| Compound | Space group | Case | lab value | Functional | Remark | Result |
|---|---|---|---|---|---|---|
| CdSb2O6 | P4_2/mnm | - | - | HSE06 | - | net magnetization 0.0 μB per atom |
| YHf3N4 | P6_3/mmc | - | - | r2SCAN | - | net magnetization 0.0 μB per atom |
| Cd3TeSe2(132) | Imm2 | - | - | r2SCAN | - | surface formation energy 0.3 J/m2 |
| Sc5GeTe4 | I4/m | - | - | r²SCAN+rVV10 | - | G 39 GPa; tensile modulus 99 GPa |
| GdB3O6 | C2/c | (010) surface | - | r2SCAN | - | surface formation energy 0.7 J/m2 |
| Na2CdGe2Se6 | Cc | - | - | HSE06+D3 | - | computed E_g (direct) 2.48 eV; computed fundamental gap including spin–orbit effects 2.39 eV; D_calc 4.52 g/cm³; E_compound − E_competing phases 7 meV/atom |
| Cd7ZnTe8 | F-43m | - | - | r²SCAN+rVV10 | - | cell volume per atom 34 Å³/atom |
| CaAl2Si2-type BaCd2As2 | - | - | - | r²SCAN+rVV10 | - | net magnetization 0.0 μB per atom |
| Hf7RuO16 | R-3m | - | - | r²SCAN0 | - | cell volume per atom 11 Å³/atom |
| Rb2AlF5 | Pnma | - | - | r2SCAN | - | bulk modulus K 42 GPa |
| La4Si3 | I-43d | (211) surface | - | PBEsol | - | surface formation energy 1.1 J/m2 |
| Mo6Ni7 | R-3m | (0001) surface | - | the study of adsorption in BEEF-vdW (on RPBE's structures) | - | standard deviation of the hydrogen adsorption energy over the BEEF-vdW ensemble 0.07 eV; standard deviation of the chlorine adsorption energy over the BEEF-vdW ensemble 0.29 eV; BEEF-vdW ensemble standard deviation of E_ads(H) − E_ads(Cl) 0.24 eV |
| Hf3GeN | Cmcm | neutral vacancy on the N sublattice (V_N) | - | r2SCAN | - | vacancy-induced change in total magnetic moment 0.00 μB |
| Zn2VO4 | Imma | - | - | HSE06 (on a learned potential's structures, which DFT didn't relax again where its forces were small, with any size correction from that potential's own relaxations, and in HSE06's lattice) | - | lowest barrier to long-range interstitial Cu migration with the HSE06 hybrid functional 0.4 eV |
| DyCd8 | I4/mmm | - | - | r2SCAN | 4f moments left out | net magnetization 0.0 μB per atom |
| wolframite-type ScNbO4 | P2/c | - | optical gap = 4.8 eV (from a fit with excitons, not a Tauc plot, at room temperature, by diffuse reflectance, on a powder) | G0W0 with the Bethe-Salpeter equation (from r²SCAN) | - | computed optical energy gap from BSE on top of G0W0 4.68 eV; lowest G₀W₀-BSE excitation energy at Q = 0 4.72 eV; computed exciton binding energy included in the optical gap 0.80 eV |